Compound & Symmetry & System & Method & Remark & Result & expt. \\
\hline
Mo3GaC2 & P63/mmc & - & r²SCAN & - & E_form -0.10 eV atom⁻¹ & - \\
YBiO & R-3m & - & r²SCAN+rVV10 & - & E_form -2.30 eV atom⁻¹ & - \\
La2CuIn3 & P6/mmm & - & r²SCAN & - & net spin moment 0.00 μ_B/atom & - \\
MnP-type FeAs & Pnma & - & r²SCAN & not an altermagnet & transport spin polarization for the optimal current direction 0.00 %; max. AM spin splitting 0.00 eV; average altermagnetic spin splitting 0.000 eV & - \\
Nb3Mo2C & P21/m & - & r²SCAN & - & net spin moment 0.00 μ_B/atom & - \\
Cr2GeC MAX phase & P63/mmc & - & PBEsol & - & shear elastic modulus 91 GPa; Young's modulus 239 GPa & shear modulus 80 GPa (ultrasound), Young's modulus 245 GPa \\
MgScAlHfO6 & R3 & - & r²SCAN & - & atomic volume 10.6 A^3/atom & - \\
Sr5GeAs2 & Pna21 & spin-unpolarized & r²SCAN & - & E_form -1.05 eV atom⁻¹ & - \\
Cs2NaInBi2 & Ibam & - & r²SCAN & - & atomic volume 41.9 A^3/atom & - \\
MgPdV2O6 & C2/m & - & r²SCAN+U & - & net spin moment 0.00 μ_B/atom & - \\
Cu20Be6Si & Fm-3m & - & r²SCAN & - & shear elastic modulus 52 GPa; Young's modulus 141 GPa & - \\
MnInMoO4 & Imma & - & r²SCAN+U & - & highest magnetic moment on any atom 4.11 Bohr magnetons; magnetization 0.00 T; lowest energy among non-FM spin configurations, referenced to FM -63 meV per magnetic atom & - \\
Cs2U2O7 & C2/m & - & r²SCAN+U & - & bulk modulus 54 GPa & - \\
FeOsO4 & Pnc2 & - & r²SCAN+U & - & highest magnetic moment on any atom 3.84 Bohr magnetons; magnetization 0.00 T; lowest energy among non-FM spin configurations, referenced to FM -90 meV per magnetic atom & - \\
MoIrAl3 & P-3m1 & - & r²SCAN & - & theoretical density 7.27 g/cm^3; E_compound − E_competing phases 273 meV per atom; cohesive energy 5.09 eV atom⁻¹; electronic DOS g(EF) 0.46 per eV per atom & - \\
Ni2VGe & P63/mmc & - & r²SCAN & - & shear elastic modulus 81 GPa; Young's modulus 211 GPa & - \\
Tl3MnO4 & P63 & - & r²SCAN+U+rVV10 & - & highest magnetic moment on any atom 1.55 Bohr magnetons; magnetization 0.15 T; lowest energy among non-FM spin configurations, referenced to FM 0.9 meV per magnetic atom & - \\
Sc2Fe3Si (10-11) & P63/mmc & - & PBEsol & - & specific surface energy 2.32 J/m² & - \\
FeNi2Bi & Pmna & - & r²SCAN+rVV10 & - & atomic volume 17.4 A^3/atom & - \\
ThScAu2InSn & P-4m2 & - & r²SCAN & - & theoretical density 9.97 g/cm^3; E_compound − E_competing phases 41 meV per atom; cohesive energy 4.50 eV atom⁻¹ & - \\
Ni3InIO8 & P-1 & - & r²SCAN+U & - & atomic volume 12.6 A^3/atom & - \\
BiSc2F3 & Amm2 & - & r²SCAN+rVV10 & - & theoretical density 5.09 g/cm^3; E_compound − E_competing phases 105 meV per atom; cohesive energy 5.31 eV atom⁻¹; electronic DOS g(EF) 0.02 per eV per atom & - \\
LaMgNiN3 & Cm & - & r²SCAN & - & theoretical density 5.02 g/cm^3; E_compound − E_competing phases 235 meV per atom; cohesive energy 4.66 eV atom⁻¹; electronic DOS g(EF) 0.18 per eV per atom & - \\
CuCoF3 & R-3c & - & r²SCAN+U & - & highest magnetic moment on any atom 2.64 Bohr magnetons; magnetization 0.00 T; lowest energy among non-FM spin configurations, referenced to FM -21 meV per magnetic atom & - \\